DFT results

When magnesium boron nitride (Mg₃BN₃) in P4/mmm (+2.4% uniaxial deformation along [110]) is calculated with rSCAN, the volume per atom is 10.7 Å³/atom. In the lab, unstrained Mg3BN3 (P63/mmc) shows a volume of 12.46 Å³/atom (diffraction).

When Al₇P₂As₃N₂ in R3m is calculated with r²SCAN, the volume per atom is 18.4 Å³/atom.

When calcium metaborate (CaB₂O₄) in Cccm is calculated with HISS+SOC, the volume per atom is 9.5 Å³/atom. As measured, CaB2O4 (Pccn) has a volume of 10.35 Å³/atom (diffraction).

We ran HSE on IrPdCuGa in F-43m and found that its volume per atom is 13.5 Å³/atom.

We ran optB88-vdW on MgTi in P-6m2 and found that its volume per atom is 19.3 Å³/atom.

We ran GGA-PBEsol on CrB-type YSi in Cmcm (+1.6% uniaxial strain along [100]) and found that its volume per atom is 21.2 Å³/atom.

We ran r2SCAN+rVV10 on yttrium(III) selenide (Y₂Se₃) in P2₁/m and found that its volume per atom is 28.9 Å³/atom.

We ran optB88-vdW on NaLi₅TePo₂ in Imm2 (remark: doubtful: the cell isn't fully relaxed) and found that its volume per atom is 26.3 Å³/atom.

When CdHg₂S₃ in P3m1 is calculated with r²SCAN, the volume per atom is 25.8 Å³/atom.

When Sc₂Al₃Ge in R-3m is calculated with AM05, the volume per atom is 17.4 Å³/atom.

When FeGa in Pm-3m is calculated with rSCAN, the volume per atom is 12.7 Å³/atom. In experiments on FeGa (R-3m), the volume is 13.33 Å³/atom (diffraction).

We ran LDA on 2H-tungsten disulfide (+1.5% uniaxial deformation along [11-20]) and found that its volume per atom is 17.3 Å³/atom. Experimentally, unstrained WS2 (P63/mmc) has a volume of 17.68 Å³/atom (diffraction).

We ran Stillinger-Weber (force field) on ordered CdSe₀.₂Te₀.₈ in R3m ((0001) plane strained biaxially by -2%) and found that its volume per atom is 31.8 Å³/atom.

When NaCd2InSeS3 in Cm is calculated with HSE, the volume per atom is 27.0 Å³/atom.

When BaScHg2Al2 in P-3m1 is calculated with r²SCAN, the volume per atom is 25.1 Å³/atom.

We ran r2SCAN+rVV10 on C15 Laves phase TaV₂ and found that its volume per atom is 14.9 Å³/atom. When it is measured, the volume is 15.29 Å³/atom (diffraction).

When ZrAg₅ in P4/mmm is calculated with EAM (force field), the volume per atom is 18.2 Å³/atom.

We ran LDA on GeSSe in Cc and found that its volume per atom is 23.6 Å³/atom.

We ran r²SCAN on Al₅P₂SbAs₂ in C2 and found that its volume per atom is 23.0 Å³/atom.

We ran GGA-PBEsol on ordered Na₀.₅K₀.₅H in R3m and found that its volume per atom is 17.9 Å³/atom.

When Ag₂ZnSiSe₂S₂ in C2 is calculated with HSE, the volume per atom is 22.6 Å³/atom.

We ran r²SCAN on ZrRu₃O₈ in Immm and found that its volume per atom is 11.0 Å³/atom.

When CsRb₂LuI₆ in R3 is calculated with GGA-PBEsol, the volume per atom is 51.1 Å³/atom.

We ran r²SCAN on CdHg4Se2Te3 in I-4m2 and found that its volume per atom is 33.0 Å³/atom.